Zn3HgS2Se2 [Cm] / PET-OMAD-S (machine-learned potential) / isotropic shear modulus μ (Hill approximation) 25.05 GPa / aggregate Young's modulus Y (VRH) 66.53 GPa / polycrystalline Poisson's ratio ν (Hill average) 0.328
zinc-blende GaP [F-43m] / DFT-PBEsol / isotropic shear modulus μ (Hill approximation) 53.53 GPa / aggregate Young's modulus Y (VRH) 132.7 GPa / elastic stiffness c11 135.1 GPa / elastic stiffness c12 59.64 GPa / elastic stiffness c44 67.69 GPa / polycrystalline Poisson's ratio ν (Hill average) 0.239 [lab value: shear modulus 56.5 GPa, Young's modulus 139 GPa (polycrystal, 298 K), C11 141.2 GPa (single crystal, 300 K), C12 62.53 GPa (zincblende, single crystal, 300 K, n-type, 1-8e16 cm-3), C44 70.33 GPa (single crystal, 300 K), Poisson's ratio 0.31 (single crystal)]
SnSi2 [Cm] / PET-OMAD-S (machine-learned potential) / isotropic shear modulus μ (Hill approximation) 32.33 GPa / aggregate Young's modulus Y (VRH) 83.30 GPa / polycrystalline Poisson's ratio ν (Hill average) 0.288 / HV (empirical estimate) 4.882 GPa / longitudinal wave velocity of the polycrystalline aggregate 5.228 km s⁻¹ / transverse elastic wave velocity in the polycrystal 2.852 km s⁻¹
FeNi4 [Immm] / PET-OMat-S (machine-learned potential) / isotropic shear modulus μ (Hill approximation) 90.44 GPa / aggregate Young's modulus Y (VRH) 232.6 GPa
Ba2ZrTiO6 [P4/mmm] / DFT-PBEsol / isotropic shear modulus μ (Hill approximation) 106.3 GPa / aggregate Young's modulus Y (VRH) 264.1 GPa / elastic stiffness c11 313.5 GPa / elastic stiffness c12 107.4 GPa / elastic stiffness c13 94.20 GPa / elastic stiffness c33 318.7 GPa
Ba3SrS6 [Imm2] / PET-OMat-S+D3(BJ) (machine-learned potential) / isotropic shear modulus μ (Hill approximation) 17.51 GPa / aggregate Young's modulus Y (VRH) 45.74 GPa / highest zone-center phonon frequency of the computed cell 473.1 cm^-1 / polycrystalline Poisson's ratio ν (Hill average) 0.306 / longitudinal wave velocity of the polycrystalline aggregate 3.862 km s⁻¹ / transverse elastic wave velocity in the polycrystal 2.042 km s⁻¹
PtPdS2 [I4122] / vdW-DF2 / isotropic shear modulus μ (Hill approximation) 22.06 GPa / aggregate Young's modulus Y (VRH) 60.89 GPa / highest zone-center phonon frequency of the computed cell 382.9 cm^-1 / polycrystalline Poisson's ratio ν (Hill average) 0.380
indium(III) arsenide (InAs) / PET-OMat-S (machine-learned potential) / isotropic shear modulus μ (Hill approximation) 25.97 GPa / aggregate Young's modulus Y (VRH) 66.21 GPa / elastic stiffness c11 72.06 GPa / elastic stiffness c12 37.46 GPa / elastic stiffness c44 34.10 GPa / polycrystalline Poisson's ratio ν (Hill average) 0.275 [lab value: shear modulus 31.4 GPa (zincblende, isotropic polycrystal average), Young's modulus 76 GPa (polycrystal), C11 83.3 GPa (cubic ZnS structure), C12 45.26 GPa, C44 39.59 GPa (single crystal, 293 K), Poisson's ratio 0.28 (polycrystal)]